Calculated properties

When LaSbO4 (I41/a) is calculated with MACE-MPA-0 (machine-learned potential), the volume is 14.7 Å³ per atom.
We ran GGA-PBEsol on Y$_{2}$Ag$_{3}$ (I4/mmm) and found that its (ρλ)_ab is 13.10 10⁻¹⁶ Ω m², its ρ$_{0λ}$ along c is 14.73 10⁻¹⁶ Ω m², its Poisson's ratio (Hill) is 0.346, its longitudinal sound velocity v$_{l}$ (polycrystalline) is 3.924 km s⁻¹, its transverse sound velocity v$_{t}$ of the polycrystalline aggregate is 1.904 km s⁻¹ and its Debye temperature from elastic constants is 228.9 K.
When TiMo$_{5}$CuAg (Pmm2) is calculated with rev-vdW-DF2, the average DOS within approximately ±0.2 eV of the Fermi level is 1.087 states/eV per atom.
When Sc$_{2}$MoC$_{2}$ (C2/c) is calculated with GGA-PBEsol, the lowest optical-branch frequency at the BZ center (negative for an imaginary mode) is 152.0 cm-1, the e-ph coupling constant is 0.338 and the conduction-electron mean free path at 300 K is 5.080 nm.
We ran r²SCAN+D3(BJ) on AlPSiSe (P3m1) and found that its computed min. direct gap is 2.150 eV.
When Ca$_{2}$HgCuP$_{2}$ (P-6m2) is calculated with HSE, the computed energy gap is 0.00 eV.
We ran GGA-PBEsol on CuAgGe$_{2}$N$_{2}$O$_{2}$ (Pm) and found that its average ε$_{∞}$ is 5.658 and its n$_{avg}$ (long-wavelength limit, mean over directions) is 2.379.
When TaWS$_{3}$Te (P3m1) (+3% uniaxial strain along [1-100]) is calculated with r²SCAN+D3(BJ), the average DOS within approximately ±0.2 eV of the Fermi level is 0.430 states/eV per atom, the E$_{strained}$ − E$_{unstrained}$ is 10.49 meV/atom and the axial stress under uniaxial loading (tensile positive) is 5.368 GPa.
We ran PET-OMAD-S (machine-learned potential) on Sn3Si7 (I-4m2) (at 1.5 GPa) (remark: without LO-TO splitting) and found that its highest-frequency Γ mode without LO–TO splitting is 477 cm-1.
When Tl$_{2}$AsF$_{5}$ (I4mm) is calculated with r²SCAN, the volume is 19.2 Å³ per atom.
We ran GGA-PBEsol on BaLaAu2Sn2 (P-3m1) and found that its unit-cell edge length a is 4.828 Å, its c is 8.204 Å, its crystal density is 9.098 g/cm^3 and its average nearest-neighbour interatomic distance is 3.008 Å.
We ran PET-OMat-S (machine-learned potential) on Co4HfV3 (Im-3m) and found that its volume is 13.1 Å³ per atom.
We ran PBEsol+SOC on CuAl2-type iron digermanide (at 9 GPa) and found that its average DOS within approximately ±0.2 eV of the Fermi level is 0.480 states/eV per atom, its highest spin moment of any atom is 1.137 μB and its maximum absolute m$_{orb}$ over all atomic sites is 0.020 μB. In the lab, FeGe2 (I4/mcm) at ambient pressure shows an ordered moment of 1 μB (for Fe, 4.2 K, approximate).
When TeAsF (P3m1) is calculated with BEEF-vdW, the computed energy gap is 1.45 eV.
We ran PET-MAD-S 1.6 (machine-learned potential) on CsAuF6 (R-3m) (+1% biaxial strain in the (0001) plane) (remark: without LO-TO splitting) and found that its highest-frequency Γ mode without LO–TO splitting is 614 cm-1. In experiments on unstrained CsAuF6 (R-3), the highest zone-centre phonon is 640 cm⁻¹ (powder, infrared absorption).
We ran GAM on CrCuSe$_{4}$ (P2/m) and found that its ΔE$_{f}$ is -0.05 eV/atom.